RbAgCuF6 [C2/c]
functional: r²SCAN+rVV10
total magnetic moment per atom: 0.0 μB/atom

CsNiF4 [P4/mmm]
functional: r²SCAN+U
maximum local magnetic moment: 0.88 μB
magnetization: 0.00 T
energy of the lowest non-ferromagnetic order relative to the ferromagnetic state: -7 meV per magnetic atom

europium gallium oxide (Eu3GaO6) [Cmc21]
functional: DFT (r2SCAN)
ρ: 7.33 g cm⁻³
energy above the convex hull of competing phases: -24 meV per atom
cohesive energy: 5.55 eV atom⁻¹

niobium selenide (Nb2Se) [P4/nmm]
functional: r²SCAN+rVV10
cell volume per atom: 19 Å3/atom
lab value: Nb2Se (C2/m): volume = 18.51 Å³/atom (diffraction)

nickel diselenide [P-3m1]
functional: r²SCAN+rVV10
ΔHf: -0.3 eV atom⁻¹
lab value: NiSe2 (Pa-3): formation enthalpy = -115.5 kJ/mol (298.15 K, direct reaction calorimetry)

europium beryllium silicide (Eu3Be2Si4) [P-62m]
functional: DFT (r2SCAN)
B0: 69 GPa

Co5B2P [I4/mcm]
functional: DFT (PBE)
total magnetic moment per atom: 0.0 μB/atom

iron oxyhydroxide [Pnnm]
functional: DFT (r2SCAN)
ρ: 4.64 g cm⁻³
energy above the convex hull of competing phases: 46 meV per atom
cohesive energy: 4.57 eV atom⁻¹
lab value: FeO2H (α, goethite, Pnma): density = 4.269 g/cm³ (at STP)

Nb3SBr7 [P3m1]
functional: HSE06+D3
total magnetic moment per atom: 0.0 μB/atom

scandium tantalum nitride (Sc3Ta2N6) [C2/m]
functional: DFT (r2SCAN)
total magnetic moment per atom: 0.0 μB/atom

CoSiP [Pmn21]
functional: DFT (r2SCAN)
calculated band gap Eg: 0.0 eV

Li2MgTiO4 [Pmn21]
functional: DFT (r2SCAN)
ρ: 2.82 g cm⁻³
energy above the convex hull of competing phases: 49 meV per atom
cohesive energy: 5.46 eV atom⁻¹

lead mercury chromium oxide (Pb2Hg3CrO8) [P21/c]
functional: r²SCAN+rVV10
total magnetic moment per atom: 0.0 μB/atom

scandium oxyhydroxide [Cmc21]
functional: r²SCAN+rVV10
cell volume per atom: 10 Å3/atom

potassium scandium hafnium oxide (KScHfO4) [Pmma]
functional: DFT (r2SCAN)
calculated band gap Eg: 4.7 eV

lithium manganese niobium oxide (Li2Mn3NbO8) [C2/m]
functional: r²SCAN+U
ρ: 4.33 g cm⁻³
energy above the convex hull of competing phases: 61 meV per atom